Simulation summary

| crystal | space group | method | mean atomic volume [Å3/atom] | measured |
|---|---|---|---|---|
| BeMnSiO4 | I-4, #82 | r2SCAN+U | 10.9 | - |
| MnIrPtZn | P4mm, #99 | r²SCAN | 13.9 | - |
| Ti2NbRh | Fm-3m, #225 | r²SCAN | 15.7 | - |
| KAg3Cu2S3 | P6_3/mcm, #193 | r2SCAN+rVV10 | 19.5 | - |
| Cs2SnI | I-4, #82 | r2SCAN+rVV10 | 52.4 | - |
| Ba2CoMoO6 | Fm-3m, #225 | r²SCAN | 13.2 | volume = 13.22 Å³/atom (diffraction) |
| Cs2AuOF | Cmcm, #63 | HSE | 35.1 | - |
| double perovskite LiSm2IrO6 | - | r²SCAN | 11.8 | volume = 11.79 Å³/atom (diffraction) |
| vanadium(II) oxide | C2/m, #12 | r2SCAN+U | 10.7 | VO (Fm-3m): volume = 8.74 Å³/atom (diffraction) |
| CsLi2FeF6 | Immm, #71 | r²SCAN | 14.5 | - |
| RbKCdBr4 | Cmcm, #63 | r²SCAN | 40.9 | - |
| NaLuTe2 | P63/mmc | r2SCAN+rVV10 | 30.8 | - |
| wolframite-type MgWO4 | P2/c | HSE | 10.9 | volume = 11.00 Å³/atom (diffraction) |
| Li5CoCl8 | Immm | PBE+U | 19.7 | - |
| divanadium pentoxide | I2_13, #199 | GGA-PBE | 28.5 | V2O5 (Pmmn): volume = 12.91 Å³/atom (diffraction) |
| Li2V4O11 | C2/m | r2SCAN+rVV10 | 11.0 | - |